Q: What does HSE give for BaBSe3 in P1?
A: The theoretical energy band gap is 2.1 eV.

Q: What does AM05 give for La3ZnCdSn2 in Imm2 (remark: doubtful: the cell and its end members may not have kept one structure)?
A: The mixing enthalpy with respect to Immm La3Zn2Sn2 and Immm La3Cd2Sn2 is 3.187 meV/atom.

Task: estimate the r²SCAN+D3(BJ) result for Mg2ZnO3 in Immm.
Answer: static dielectric constant κ 13

Task: estimate the PET-OMAD-S (machine-learned potential) result for ZrN in P-62m ((0001) in-plane biaxial strain of +2.4%).
Answer: atomic volume 13 Å³ per atom
Measurements on unstrained ZrN (Fm-3m) find a volume of 11.99 Å³/atom (diffraction).

Task: estimate the GGA-PBEsol result for MgZrIrCo in F-43m (remark: without LO-TO splitting).
Answer: highest-frequency Γ mode without LO–TO splitting 316 cm^-1

Q: What does MACE-MPA-0 (machine-learned potential) give for SrSb2Sc2O7 in R32 (remark: without LO-TO splitting)?
A: The highest-frequency Γ mode without LO–TO splitting is 766 cm^-1.

Task: estimate the r²SCAN result for TiNiSi2 in P4/nmm.
Answer: lattice constant a 3.576 Å, c lattice constant 8.292 Å, ρ_calc 5.098 g/cm³ and average nearest-neighbor distance 2.440 Å

Task: estimate the r²SCAN result for La2GaAl2Ge in P-6m2 (+1% biaxial strain in the (0001) plane).
Answer: lattice constant a 4.362 Å, c lattice constant 8.894 Å, ρ_calc 5.371 g/cm³, average nearest-neighbor distance 2.799 Å, shortest Ga–neighbor distance in the first coordination shell 2.519 Å and maximum first-shell bond length around gallium 2.519 Å

Q: What does GGA-PBEsol give for ZrPdGe in P63mc?
A: The DOS within ~0.2 eV of E_F is 0.291 states/eV per atom, the Hill shear modulus is 67.10 GPa, the E_VRH is 175.1 GPa, the elastic tensor component C11 is 257.1 GPa, the elastic tensor component C12 is 138.8 GPa and the elastic tensor component C13 is 94.24 GPa.

Q: What does GGA-PBEsol give for MgYRhCu in F-43m?
A: The Debye temperature derived from elastic moduli is 262.7 K.

Task: estimate the HSE result for alpha-cristobalite SiO2 in P41212 (+1% biaxial strain in the (110) plane).
Answer: theoretical lowest direct band-gap energy E_dir 7.353 eV, energy difference ΔE with respect to the unstrained lattice 0.433 meV/atom and average in-plane stress (tensile positive) 0.454 GPa
In the lab, unstrained SiO2 (P42/mnm) shows an optical gap of 8.75 eV (single crystal, 290 K, optical absorption threshold).

Q: What does GGA-PBEsol give for Y3Pd2Cu in P4/mmm (remark: without LO-TO splitting)?
A: The highest-frequency Γ mode without LO–TO splitting is 175 cm^-1.